[DFT-PBEsol] monoclinic Ag2TeO3 (space group C2/m, No. 12): lattice constant a = 11.56 Å, lattice constant b = 6.138 Å, lattice constant c = 7.460 Å, density = 5.906 g/cm³, mean distance to the nearest neighbour = 2.015 Å, β of the conventional cell = 123.7 °
[GLLB-SC] monoclinic WMo3S3Te5 (space group Pm, No. 6), at p = 2 GPa: mean electron effective mass = 0.56 electron masses
[TPSS] cubic Nb (space group Im-3m, No. 229): volume = 17.9 Å³ per atom [experiment: volume = 17.98 Å³/atom (diffraction)]
[DFT-PBEsol] monoclinic WVSn2S8 (space group C2/m, No. 12): mean distance from the W site to its 6 nearest neighbours = 2.392 Å
[DFT-PBEsol] L10 FePd (space group P4/mmm, No. 123), at p = 7.5 GPa: net magnetic moment = 1.59 μB per atom [experiment: Fe0.5Pd0.5 (alloy, Fm-3m) at ambient pressure: saturation moment per atom = 1.586 μB]
[revTPSS] cubic Ba2ZrSnO6 (space group Fm-3m, No. 225): theoretical band gap = 4.20 eV [experiment: BaZr0.5Sn0.5O3 (alloy, Pm-3m): band gap = 4.2 eV (UV-vis diffuse reflectance at room temperature)]
[RPBE] monoclinic Ti3PtSi4 (space group Pm, No. 6): density of states within about 0.2 eV of the Fermi level = 0.648 states/eV per atom
[SevenNet-l3i5 (machine-learned potential)] rhombohedral InGa3O6 (space group R32, No. 155): volume = 10.8 Å³ per atom